With HSE06, we obtain for trigonal InSiCN [P3m1] a calculated VBM–CBM gap of 2.7 eV.
Calculations on tetragonal GaMnSi [I4/mmm] ((001) in-plane biaxial strain of +2%, no out-of-plane cell relaxation) with HISS yield a calculated VBM–CBM gap of 0.0 eV.
With HSE06, we obtain for BaIrRhO6 [P312] (remark: doubtful) a calculated VBM–CBM gap of 0.5 eV.
Calculations on rock-salt ZrN [Fm-3m] (biaxial ε_∥ = -2.4%, (111) plane) with GW (G0W0 from PBEsol) yield a calculated VBM–CBM gap of 0.0 eV. When unstrained ZrN (NaCl type, Fm-3m) is measured, the band gap is 0 eV (a metal, no gap).
With HSE06+D3(BJ), we obtain for tetragonal Cr3S2 [I4/mmm] a calculated VBM–CBM gap of 0.0 eV.
Calculations on r-BN [R3m] with HSE06 yield a calculated VBM–CBM gap of 5.4 eV. Experimentally, it has an optical gap of 5.95 eV (3-layer polytype, 8 K, micro-photoluminescence).
With PBEsol, we obtain for trigonal Mg6Sr2BaN6 [P-31m] a calculated VBM–CBM gap of 1.6 eV.
Calculations on cubic SnPd2Mg [Fm-3m] with HSE06 yield a calculated VBM–CBM gap of 0.0 eV.
With SCAN, we obtain for β-Sn (uniaxial strain ∥ [001]: +1%) a calculated VBM–CBM gap of 0.0 eV. In the lab, unstrained Sn (I41/amd) shows a band gap of 0 eV (a metal, no gap).
With HSE06, we obtain for SrCuPtSn2 [I-4m2] (on the lattice of SrCuPtGe2) a calculated VBM–CBM gap of 0.0 eV.
With HSE06, we obtain for tetragonal PbZn2YMg [I-4m2] a calculated VBM–CBM gap of 0.0 eV.
Calculations on monoclinic ordered MgS0.25Te0.75 [Cm] (biaxial ε_∥ = -2%, (001) plane) with PBE0 yield a calculated VBM–CBM gap of 3.4 eV.
With r²SCAN+D3(BJ)-ATM, we obtain for orthorhombic AgLiPd2Zr2 [Amm2] a calculated VBM–CBM gap of 0.0 eV.
Calculations on tetragonal ordered Hg0.25Zn0.75O [P-4m2] with r²SCAN0 yield a calculated VBM–CBM gap of 1.9 eV.
Calculations on Nb4S3Se5 [P3m1] (+2.4% uniaxial strain along [1-100]) with HSE06+D3(BJ) yield a calculated VBM–CBM gap of 0.0 eV.
Calculations on trigonal AcF2I [P-3m1] (uniaxial strain ∥ [1-100]: -0.8%) with r²SCAN+rVV10 yield a calculated VBM–CBM gap of 4.8 eV.